DFT results

r2SCAN predicts that a (112̄0)-oriented surface of N₂PSnZr₄ (space group P6̄m2) (5.0 Å film) has a mean nearest-neighbour distance of 2.327 angstrom, a vertical distance between the film's topmost and bottommost nuclei of 4.003 angstrom and a shortest interatomic distance d_min of 2.094 angstrom.
PBEsol predicts that PtSn4 (space group Ccce) (remark: doubtful) has an average DOS within approximately ±0.4 eV of the Fermi level of 0.390 states/eV per atom.
PET-OMat-S (machine-learned potential) predicts that a (110)-oriented surface of CoPt₂ (space group I4/mmm) (7.6 Å film) has a surface energy per unit area of 2.16 J/m2.
TM predicts that a neutral vanadium-site vacancy (v_V) in C₄NbTa₂V (space group R3m) (32-atom cell, from the pure elements) (remark: doubtful: it includes the strain energy of another functional's geometry) has a formation energy of 4.92 eV.
Experiment gives LaFeO3 (Pnma) an ordered moment of 4.65 μB (for Fe, 43 K, neutron powder diffraction). HSE06 gives lanthanum ferrite (space group Pnma) a largest single-site spin moment (m_max) of 4.129 μB.
LDA predicts that a (0001)-oriented surface of Au₆GaZn₈ (space group R3̄) (10.7 Å film) has a WF of 4.60 eV.
r2SCAN predicts that a (101)-oriented surface of silver tetrabromomercurate (space group I4̄2m) (16.1 Å film) has an ionization energy of 6.77 eV.
r2SCAN predicts that a (0001)-oriented surface of Mg₂PtSn (space group P6₃/mmc) (16.9 Å film) (remark: doubtful) has an average DOS within approximately ±0.2 eV of the Fermi level of 0.284 states/eV per atom.
HSE06 predicts that a substitutional W impurity at the Ta site (W_Ta) in NiRhTaZn (space group I4̄m2) (1 in 8) (remark: doubtful: the average over energy may be far from the value at the Fermi level itself, and can even change the other way) has an average DOS within approximately ±0.4 eV of the Fermi level of 0.310 states/eV per atom.
AM05 predicts that a neutral Nb-on-Zn antisite in NbPd6Zn (space group P4/mmm) (32-atom cell, from the pure elements) (remark: doubtful: it includes the strain energy of another functional's geometry) has a formation energy of -0.31 eV.
WC gives a neutral Sc-site vacancy (V_Sc) (8-fold site) in Co₄HfSc₃ (space group Pmmm) (32-atom cell, from the pure elements) (remark: doubtful: it includes the strain energy of another functional's geometry) a formation energy of 4.06 eV.
HSE06 gives a substitutional Sb impurity at the Ta site (Sb_Ta) in LaO₁₂Ta₄ (space group Im3̄m) (1 in 8) an average DOS within approximately ±0.4 eV of the Fermi level of 0.264 states/eV per atom.
r²SCAN+rVV10 gives a substitutional Ta impurity at the Y site (Ta_Y) in hexagonal yttrium oxide (space group P3̄m1) (1 in 18) a ΔE_sub of 5.60 eV.
r2SCAN predicts that Cd substituting for Ga in Sc2Cu3Ga (space group R-3m) (1 in 4) has a lattice parameter a of 5.106 angstrom, a unit-cell parameter c of 12.41 angstrom, an avg. dopant–NN distance (6 neighbors) of 2.604 angstrom and a relative change in mean atomic volume of 2.052 %.
BEEF-vdW gives a substitutional Te impurity at the Se site (Te_Se) (site 1 of 3) in SbSc₆Se₅ (space group C2/m) (1 in 20) an average DOS within approximately ±0.4 eV of the Fermi level of 0.635 states/eV per atom.
LDA predicts that a neutral H interstitial in BiF3 (space group Pnma) (32-atom cell) (remark: doubtful) has a net spin magnetisation per cell of 0.000 μB and a largest single-site spin moment (m_max) of 0.000 μB.